Simulation summary

- wurtzite MgTe: DFT (r2SCAN) static dielectric constant 7 [expt.: static permittivity = 6.1 (β, wurtzite)]
- rock-salt CNb in Fm-3m, #225: LDA (VWN) calculated band-gap energy 0.0 eV [expt.: band gap = 0 eV (a metal, no gap)]
- STe2Zn3 in C222, #21, (001) in-plane biaxial strain of -1.2%: HSE06@PBE calculated direct gap Eg,dir 2.002 eV
- WS2, sheet, -0.5% uniaxial strain along a shortest lattice vector: MACE-MPA-0 (machine-learned potential) frequency of the lowest Γ-point optical mode (negative values denote imaginary frequencies) 263.2 cm⁻¹
- FeLiO4P in Pnma, #62, (100) in-plane biaxial strain of +1.6%: DFT (PBE) (remark: not the ground state) unit cell dimension a 10.27 angstrom, unit cell dimension b 6.132 angstrom, lattice parameter c 4.809 angstrom, ρ_calc 3.462 g/cm3, mean NN distance 1.715 angstrom, d_min(Fe–first shell) 2.084 angstrom [expt.: FeLiO4P (olivine, Pnma): a = 10.337, b = 6.011, c = 4.695 Å (Pnma setting, X-ray powder diffraction, on the paper's own axes); unstrained FeLiO4P (triphylite, Pnma): density = 3.6 g/cm³]
- beta-MoSi2 in P6222: DFT-LDA (remark: doubtful: the gap is so narrow that the bands may be crossed or inverted) calculated direct gap Eg,dir 0.482 eV
- Ag5CuSn2 in Pmm2, +1.5% uniaxial strain along [100]: DFT (PBE) mean atomic volume 19 Å³ per atom
- MoNaS3 in Pm-3m, #221, at 1.5 GPa: DFT (PBE) mean atomic volume 21 Å³ per atom
- S5Se3W4 in P3m1, #156: GLLB-SC electron effective mass m* 0.56 mₑ
- ZrTi3Si4 in Pm: PET-OMat-S (machine-learned potential) (remark: without LO-TO splitting) ω_max(Γ) 427 cm⁻¹
- Co2K2O7Sb2 in C2/m, #12: PBE+U formation energy from the elements -1.7 eV atom⁻¹
- Cd5SeTe4 in R3m, #160, (0001) in-plane biaxial strain of -3.6%: DFT (PBEsol) mean atomic volume 32 Å³ per atom
- Ba2LaNbO6 in P4/mmm, #123, at 7.5 GPa: DFT (r2SCAN) mean atomic volume 16 Å³ per atom [expt.: Ba2LaNbO6 (C2/m) at ambient pressure: volume = 15.61 Å³/atom (300 K, diffraction)]
- FeNiP in P-62m, #189: DFT (PBE) density of states N(E) averaged over approximately EF ± 0.2 eV 0.635 states/eV per atom, DOS spin polarization near EF -62.11 %, maximum local spin moment 1.425 Bohr magnetons
- BaHfO6SrZr in Pmmm, #47, cell parameters taken from BaSrHfTiO6: PBEsol+U calculated band-gap energy 3.4 eV
- NaLaZr2O6 in P4/mmm: MACE-MPA-0 (machine-learned potential) (remark: without LO-TO splitting) ω_max(Γ) 772 cm⁻¹
- BaNb2O6Sr in P4/mmm, #123, at 3 GPa: DFT-LDA density of states N(E) averaged over approximately EF ± 0.2 eV 0.248 states/eV per atom
- O3PbTi in Pm-3m, #221, at 20 GPa: DFT (r2SCAN) unit cell dimension a 3.824 angstrom, ρ_calc 9.000 g/cm3, mean NN distance 2.070 angstrom, mean distance d_avg of the 6 nearest atoms from the Ti site 1.912 angstrom [expt.: O3PbTi (cubic perovskite, Pm-3m) at ambient pressure: a = 3.96 Å; O3PbTi (tetragonal, P4mm) at ambient pressure: density = 7.95 g/cm³ (single crystal, 293 K)]
- WReSnSe6 in Cm, +1% biaxial strain in the (001) plane: PBE+D3(BJ) calculated band-gap energy 0.0 eV
- AsGa2P in Pmn21, #31, (001) in-plane biaxial strain of +2%: LDA+SOC electron effective mass m* 0.05 mₑ
- gamma-N3Nb4, +3% equibiaxial strain in (100), other strain components zero: DFT (PBEsol) calculated band-gap energy 0.0 eV [expt.: unstrained N3Nb4 (tetragonal, I4/mmm): band gap = 0 eV (a metal, no gap)]
- Au2ClH2P in Pm, #6: optB88-vdW electron effective mass m* 0.25 mₑ
- PbSeSnTe in R3m, #160, (0001) in-plane biaxial strain of -3.6%: DFT-LDA calculated band-gap energy 0.0 eV
- rock-salt NSc in Fm-3m, #225: DFT (PBE) density of states N(E) averaged over approximately EF ± 0.2 eV 0.021 states/eV per atom, G_VRH 157.7 GPa, modulus of elasticity (Hill average) 374.9 GPa, elastic stiffness c11 390.4 GPa, elastic stiffness c12 105.7 GPa, elastic stiffness c44 168.9 GPa
- GaInP2 in P-4m2, #115: SevenNet-l3i5 (machine-learned potential) formation energy from the elements -0.3 eV atom⁻¹
- C7Si6Ti in R3m, #160, (0001) in-plane biaxial strain of +1.5%: DFT (PBEsol) lattice strain perpendicular to the (0001) planes -0.444 %
- S3SeSn2 in P3m1, #156, at 4 GPa: PBE+D3(BJ) mean atomic volume 21 Å³ per atom
- AsBiFeRh in P3m1, #156: DFT (PBE) (remark: not the ground state) mean atomic volume 18 Å³ per atom
- CdO2Sn in P4mm, #99: optB88-vdW formation energy from the elements -1.2 eV atom⁻¹
- Mo3TaTi2 in Cmmm, #65, (001) in-plane biaxial strain of +2%: WC calculated band-gap energy 0.0 eV
- NbScSi2 in Pmc21, #26, (001) in-plane biaxial strain of -1%: PET-OMat-S (machine-learned potential) elastic strain energy 2.821 meV atom⁻¹, mean biaxial stress (tension positive) -2.764 GPa
- Fe2Co3 in I4/mmm: DFT (PBE) ρ_calc 8.529 g/cm3, mean NN distance 2.486 angstrom, unit cell dimension a 2.520 angstrom, lattice parameter c 17.68 angstrom, mean distance d_avg of the 12 nearest atoms from the Co site 2.507 angstrom